Computed values

GGA-PBEsol run on AgGaS2 (space group P3m1), +1.5% uniaxial strain along [11-20] finished: average volume per atom = 18.4 Å3/atom [measured: unstrained AgGaS2 (I-42d): volume 21.30 Å³/atom (diffraction)]
GGA-PBEsol run on triclinic ordered KSbS0.5Se1.5 (space group P1), P = 4 GPa finished: average volume per atom = 25.3 Å3/atom
PET-OMat-S (machine-learned potential) run on trigonal BaMnOsO6 (space group P-31c) finished: average volume per atom = 15.1 Å3/atom
GGA-PBEsol run on hexagonal MoGe2 (space group P6222), biaxially strained by -1.5% in the (0001) plane finished: average volume per atom = 14.5 Å3/atom [measured: unstrained MoGe2 (Pnma): volume 15.65 Å³/atom (diffraction)]
r2SCAN+rVV10 run on monoclinic ordered GeSe0.5Te0.5 (space group Cm) finished: average volume per atom = 26.1 Å3/atom
mBEEF run on CrAl3 (space group I4/mmm) finished: average volume per atom = 14.6 Å3/atom
PET-OMat-S (machine-learned potential) run on orthorhombic Ca4Ir2TiPtN4 (space group Fmmm) finished: average volume per atom = 16.6 Å3/atom
PET-OMAD-S (machine-learned potential) run on Sr2Ge3Se8 (space group C2/m), at 4 GPa finished: average volume per atom = 24.2 Å3/atom